Simulation summary

compound, symmetry, system, theory, remark, result, measured
L11 PtCu (11-20) surface, -, 8.1 Å film, MACE-MPA-0 (machine-learned potential), -, surface energy 1.9 J/m², -
Li3AlGa2O6, C2/m, -, PBEsol, -, bulk modulus 183 GPa, -
rock-salt SrTe, Fm-3m, -, r2SCAN, -, formation energy -2.0 eV per atom, -
ordered SnS1.75Se0.25, P1, "substitutional Te on the S site (Te_{S}) (site 4 of 7), 1 in 14", HSE06@PBE, -, calculated widest gap near the Fermi level 1.383 eV; calculated gap between filled and empty levels 1.383 eV, -
WGe (001) surface, P2_13, 7.5 Å film, PBEsol, doubtful: it includes the strain energy of another functional's geometry, surface energy 2.0 J/m², -
InGa3AlP4As, Cm, -, LDA, doubtful: it includes the strain energy of another functional's geometry, formation energy -0.4 eV per atom, -
layered perovskite Sr2MoO4, -, -, HSE06, -, calculated band gap 0.0 eV, "band gap = 0 eV (a metal, no gap)"
RuNi (11-20) surface, R-3m, 5.2 Å film, r2SCAN, -, density of states within about 0.2 eV of the Fermi level 1.936 states/eV per atom, -
SrCa2F6, I4/mmm, "(100) surface, 5.9 Å film", PET-MAD-S 1.6 (machine-learned potential), -, surface energy 0.7 J/m², -
IrCuAl4, I422, -, PET-MAD-S 1.6 (machine-learned potential), -, shear modulus (Hill average) 31.50 GPa; Young's modulus (Hill average) 87.14 GPa; elastic constant C11 163.3 GPa; elastic constant C12 137.5 GPa; elastic constant C13 71.77 GPa; elastic constant C33 228.0 GPa, -
CaSiGe (11-20) surface, R3m, 9.7 Å film, r2SCAN+D3(BJ), -, ionization potential 3.2 eV, -
ZrGeTe, P4/nmm, "(100) surface, 3.9 Å film", HSE06, -, calculated band gap 0.0 eV, "bulk ZrGeTe (tetragonal ZrSiS-type (PbFCl-type), P4/nmm): band gap = 0 eV (metallic, no gap)"